Experiment gives SnF2 (P212121) a volume of 18.11 Å³/atom (diffraction). When SnF₂ [Pbcn, No. 60] is calculated with DFT (r2SCAN), the volume per atom is 17.5 Å^3/atom.
When Ti₃Cs₂O₇ [P2₁/c, No. 14] is calculated with r2SCAN+rVV10, the volume per atom is 20.1 Å^3/atom.
When Ta2Ni (I4/mcm) is measured, the volume is 15.55 Å³/atom (diffraction). We ran DFT (r2SCAN) on CuAl2-type Ta2Ni [I4/mcm] and found that its volume per atom is 15.4 Å^3/atom.
When Ga₃Ni₃Sc₃H₂ [P6̄2m, No. 189] is calculated with DFT (r2SCAN), the volume per atom is 12.9 Å^3/atom.
We ran DFT (r2SCAN) on LiMgCdIn [F-43m] and found that its volume per atom is 20.3 Å^3/atom.
When NbSrO3 (Pnma) is measured, the volume is 13.07 Å³/atom (diffraction). We ran DFT (r2SCAN) on NbSrO₃ [Im3̄, No. 204] and found that its volume per atom is 13.1 Å^3/atom.
When CdAlBr4 [P-3] is calculated with DFT (LDA), the volume per atom is 28.8 Å^3/atom.
We ran DFT (r2SCAN) on TlHCO2 [Cmcm] and found that its volume per atom is 19.1 Å^3/atom.
When Tl₄SeCl₂ [Cc, No. 9] is calculated with r2SCAN+rVV10, the volume per atom is 30.1 Å^3/atom.
We ran r2SCAN+rVV10 on OsSbP [P2₁/c, No. 14] and found that its volume per atom is 17.9 Å^3/atom.
When La₃Ge₂Br₃ [P2₁/m, No. 11] (spin polarization neglected) is calculated with r2SCAN+rVV10, the volume per atom is 30.3 Å^3/atom.
Experiment gives RbSnF3 (P21/c) a volume of 20.64 Å³/atom (296 K, diffraction). We ran rev-vdW-DF2 on RbSnF3 [R3c] and found that its volume per atom is 20.9 Å^3/atom.
When Ba2CuIrN2 [P42/mnm] is calculated with DFT (r2SCAN), the volume per atom is 20.0 Å^3/atom.
We ran r2SCAN+rVV10 on GaB2N2 [P-3m1] and found that its volume per atom is 10.8 Å^3/atom.
We ran DFT (r2SCAN) on Cs₃PO₄ [Pnma, No. 62] and found that its volume per atom is 22.1 Å^3/atom.
When pyrite-type ZnSe2 [Pa-3] is calculated with DFT (r2SCAN), the volume per atom is 20.9 Å^3/atom.